DFT results

r²SCAN+rVV10 predicts that Br6KPbTl [P312] has a cell volume per atom of 36.5 Å³ per atom.

Experiment gives Ag2GeS3 (Cmc21) a volume of 22.06 Å³/atom (diffraction). PET-OMAD-S (machine-learned potential) predicts that Ag2GeS3 [Cc] has a cell volume per atom of 21.5 Å³ per atom.

PBEsol predicts that IrRh2Ta3Zr6 [Cmmm] has a cell volume per atom of 18.4 Å³ per atom.

r2SCAN predicts that CdPdPt [C2/m] has a cell volume per atom of 16.3 Å³ per atom.

WC predicts that CCu3In [Pm-3m] has a cell volume per atom of 12.7 Å³ per atom.

In experiments on K2O4Se (Pnma), the volume is 17.19 Å³/atom (diffraction). HSE06 gives K2O4Se [I4/mmm] a cell volume per atom of 13.5 Å³ per atom.

PBEsol gives AgCsS [P6_3/mmc] a cell volume per atom of 28.2 Å³ per atom.

When B2Zr (P6/mmm) is measured, the volume is 10.18 Å³/atom (diffraction). r²SCAN+rVV10 predicts that AlB2-type B2Zr has a cell volume per atom of 10.3 Å³ per atom.

In experiments on unstrained AlN (P63mc), the volume is 10.43 Å³/atom (diffraction). PET-OMat-S (machine-learned potential) gives AlN [F-43m] (-1.5% biaxial strain in the (001) plane) a cell volume per atom of 10.5 Å³ per atom.

When unstrained H2La (Fm-3m) is measured, the volume is 15.09 Å³/atom (diffraction). PBEsol predicts that fluorite-type H2La [Fm-3m] (+1% isotropic strain within the (110) plane) has a cell volume per atom of 14.8 Å³ per atom.

MACE-MPA-0+D3(BJ) (machine-learned potential) gives chalcopyrite As2CdGe (uniaxially strained by +1.5% along [110]) a cell volume per atom of 25.3 Å³ per atom.

HSE06 gives In2Ga2N3As [Pmm2] a cell volume per atom of 15.8 Å³ per atom.